Computed values

When trigonal WMo₂N₃ [P3̄m1, #164] (biaxial ε∥ = +1.6%, (0001) plane) is calculated with vdW-DF-cx, the density of states within about 0.4 eV of the Fermi level is 0.469 states/eV per atom.

We ran DFT (PBE) on tetragonal La₃TiAl₂O₉ [P4/mmm, #123] and found that its density of states within about 0.4 eV of the Fermi level is 0.190 states/eV per atom, its spin polarisation near the Fermi level is 31.94 % and its largest spin moment on one atom is 0.380 μB.

We ran DFT (PBEsol) on monoclinic Co₃Ni₃P₂As₄ [Cm, #8] (+1.6% equibiaxial strain in (010), other strain components zero) and found that its density of states within about 0.4 eV of the Fermi level is 0.490 states/eV per atom and its mean in-plane stress, positive in tension is 5.324 GPa.

We ran DFT (PBEsol) on rhombohedral ordered Zr₀.₇₅Ti₀.₂₅Zn₂ [R3m, #160] and found that its density of states within about 0.4 eV of the Fermi level is 0.993 states/eV per atom.

We ran PBE+D4 on rhombohedral As₈Te₉ [R3̄m, #166] (biaxial ε∥ = -0.5%, (0001) plane) and found that its density of states within about 0.4 eV of the Fermi level is 0.182 states/eV per atom.

We ran DFT (PBE) on cubic NiPdRh₄S₈ [F4̄3m, #216] and found that its density of states within about 0.4 eV of the Fermi level is 0.625 states/eV per atom.

When cubic Mn₄Ni₃Pd [Im3̄m, #229] (at a pressure of 8 GPa) is calculated with DFT (PBEsol), the density of states within about 0.4 eV of the Fermi level is 0.819 states/eV per atom and the largest spin moment on one atom is 3.150 μB.

When Ir3Ge7-type Mo₃Sb₇ ([111] axis strained uniaxially by +0.5%) is calculated with TPSS, the density of states within about 0.4 eV of the Fermi level is 0.835 states/eV per atom.

When monoclinic Ti₂CrN₃ [C2/m, #12] (under +4.5% shear between [010] and [001]) is calculated with vdW-DF-cx, the density of states within about 0.4 eV of the Fermi level is 0.452 states/eV per atom, the spin polarisation near the Fermi level is -8.51 % and the largest spin moment on one atom is 1.623 μB.

We ran DFT (PBE) on tetragonal Fe [I4/mmm, #139] (biaxial ε∥ = +2%, (001) plane) and found that its density of states within about 0.4 eV of the Fermi level is 1.424 states/eV per atom, its largest spin moment on one atom is 1.584 μB, its energy relative to the unstrained cell is 12.02 meV/atom and its mean in-plane stress, positive in tension is 8.823 GPa. In the lab, unstrained Fe (γ, Fm-3m) shows an ordered moment of 0.7 μB (for Fe, neutron diffraction).

We ran DFT (PBEsol) on NbMoAl10 [R-3] and found that its density of states within about 0.4 eV of the Fermi level is 0.223 states/eV per atom.

When tetragonal LuB₄ [P4/mbm, #127] (using the YB₄ cell parameters) is calculated with DFT (PBE), the density of states within about 0.4 eV of the Fermi level is 0.110 states/eV per atom.

We ran RPBE on RhIrO4 [Pmn21] (+0.75% uniaxial strain along [100]) and found that its density of states within about 0.4 eV of the Fermi level is 0.513 states/eV per atom.

When hexagonal La₅Sn₃ [P6₃/mcm, #193] is calculated with DFT (r2SCAN), the density of states within about 0.4 eV of the Fermi level is 0.893 states/eV per atom.

When trigonal Mn₂ZnHgSb₄ [P3̄m1, #164] is calculated with DFT (PBEsol) (remark: not the ground state), the density of states within about 0.4 eV of the Fermi level is 0.595 states/eV per atom, the spin polarisation near the Fermi level is -48.58 % and the largest spin moment on one atom is 2.643 μB.

We ran DFT (PBE) on ZrFe6Ge6 [P6/mmm] and found that its density of states within about 0.4 eV of the Fermi level is 0.859 states/eV per atom, its spin polarisation near the Fermi level is -20.12 % and its largest spin moment on one atom is 1.934 μB. In the lab, ZrFe6Ge6 (P6/mmm) shows an ordered moment of 1.96 μB (for Fe, 2 K, powder neutron diffraction).